First-principles data

half-Heusler MnLiAs / r²SCAN / volume per atom 18 Å^3/atom; vs measured: MnLiAs (P4/nmm): volume = 18.72 Å³/atom (diffraction)
tetragonal PtNi2Fe4 (space group P4/mmm, no. 123) / r²SCAN / largest atomic magnetic moment 3.17 μB / net magnetization 1.86 T / absolute spin polarisation at the Fermi level 51 % / energy by which FM order is favored over the best competing order 26 meV per magnetic atom
monoclinic GaFe5Mn2N8 (space group Cm, no. 8) / r²SCAN / largest atomic magnetic moment 3.18 μB / net magnetization 0.20 T / absolute spin polarisation at the Fermi level 98 %
Cu9Mg8Fe3Sb4O27 (space group P-62m) / r²SCAN+U / bulk modulus B 138 GPa
orthorhombic AlZr2Sb2 (space group Imm2, no. 44) / r²SCAN+rVV10 / density 6.88 g/cm³ / formation energy ΔE_cp relative to the most competing phases 32 meV/atom / energy of cohesion 4.95 eV atom⁻¹ / DOS at E_F 0.35 per eV per atom
monoclinic Ti5NiMg2N8 (space group C2/m, no. 12) / r²SCAN (remark: the magnetic order is undecided) / magnetization M 0.0 μB/atom
triclinic TaSc2MgS6 (space group P-1, no. 2), ISPIN = 1 / r²SCAN+rVV10 / ΔE_f -1.8 eV atom⁻¹
tetragonal NiCs3O2 (space group P4_2/mnm, no. 136) / r²SCAN / density 4.88 g/cm³ / formation energy ΔE_cp relative to the most competing phases -8 meV/atom / energy of cohesion 3.18 eV atom⁻¹
monoclinic TiGaSc2O5 (space group Cm, no. 8) / r²SCAN+U / volume per atom 14 Å^3/atom
La2SiO5 (space group C2/c) / r²SCAN / ΔE_f -3.6 eV atom⁻¹
SrCo2P2 (space group I4/mmm) / GGA-PBEsol / rigidity modulus 47 GPa / Young's modulus of elasticity 120 GPa
triclinic V3As2Se3 (space group P-1, no. 2) / r²SCAN+rVV10 / density 6.08 g/cm³ / formation energy ΔE_cp relative to the most competing phases 77 meV/atom / energy of cohesion 4.38 eV atom⁻¹ / DOS at E_F 0.21 per eV per atom
monoclinic Zr3ScN5 (space group P2_1/m, no. 11) / r²SCAN / magnetization M 0.0 μB/atom
Ba2Cu2Se3 (space group P4212) / PET-MAD, harmonic, on a structure that the potential relaxed and DFT didn't / lowest Γ-point optical phonon frequency from a machine-learned potential (negative if imaginary) 5 1/cm / highest Γ-point phonon frequency without LO-TO splitting (machine-learning potential) 332 1/cm / minimum phonon frequency over cell-doubling q-points with a machine-learned interatomic potential (negative values denote imaginary frequencies) 3 1/cm / largest imaginary phonon frequency from a machine-learning potential (given as negative, 0 if none) 0 1/cm / highest phonon frequency from a machine-learned interatomic potential 332 1/cm / ⟨ω_ph⟩ (ML potential) 121 1/cm
Ti2FeNiPbSb (space group R3m) / GGA-PBEsol / volume per atom 17 Å^3/atom
tetragonal Nb6CrO4 (space group I4mm, no. 107), double counting: following, bands: pbesol, kelvin: 600 / PBEsol+DMFT at 600 K, paramagnetic / DMFT bandgap E_g in the PM phase 0.0 eV / DMFT mass renormalization 1.22 / DMFT Sommerfeld coefficient C_el/T per formula unit 14.5 mJ/(mol K²) / DMFT local moment m_loc on long timescales 0.52 μB / equal-time local moment from DMFT 2.11 μB
triclinic VNbO4F2 (space group P1, no. 1) / r²SCAN+rVV10 / ΔE_f -2.9 eV atom⁻¹
monoclinic TcSc2O5 (space group C2/c, no. 15) / r²SCAN / density 4.72 g/cm³ / energy of cohesion 6.57 eV atom⁻¹
tetragonal In7MgNa2(102) surface (space group P-4m2, no. 115) / r²SCAN / surface energy per unit area 0.5 J m⁻²
tetragonal NbMn2Sb (space group I4/mmm, no. 139) / r²SCAN / volume per atom 17 Å^3/atom
monoclinic TaTi2C (space group C2/m, no. 12) / r²SCAN / volume per atom 15 Å^3/atom
cubic GaMoSc2 (space group Fm-3m, no. 225) / r²SCAN / rigidity modulus 47 GPa / Young's modulus of elasticity 123 GPa
tetragonal Au2MoO6C (space group P4_2/nnm, no. 134) / r²SCAN+rVV10 / density 4.47 g/cm³ / formation energy ΔE_cp relative to the most competing phases 254 meV/atom / energy of cohesion 4.87 eV atom⁻¹
cubic Be4SiP4 (space group P-43m, no. 215) / r²SCAN / ΔE_f -0.3 eV atom⁻¹
Ag3PdGaO4 (space group C2/m) / r²SCAN / volume per atom 13 Å^3/atom
trigonal Tc2Fe2Mn2O9 (space group P-3c1, no. 165) / r²SCAN / ΔE_f -1.7 eV atom⁻¹
BaLaTiNbO6 (space group P-43m) / r²SCAN / rigidity modulus 85 GPa / Young's modulus of elasticity 220 GPa
cubic ZrBa2PoO6(100) surface (space group Fm-3m, no. 225) / r²SCAN / surface energy per unit area 0.8 J m⁻²
tetragonal CdLi2SiTe4 (space group I-4, no. 82) / r²SCAN+rVV10 / volume per atom 30 Å^3/atom
CeClF (space group P42/mmc) / r²SCAN+U / rigidity modulus 8 GPa / Young's modulus of elasticity 22 GPa
trigonal Al4CaAs4S (space group P3m1, no. 156) / r²SCAN / volume per atom 23 Å^3/atom
orthorhombic Ga2GeSb (space group Amm2, no. 38) / r²SCAN+rVV10 / density 5.69 g/cm³ / formation energy ΔE_cp relative to the most competing phases 56 meV/atom / energy of cohesion 3.28 eV atom⁻¹ / DOS at E_F 0.13 per eV per atom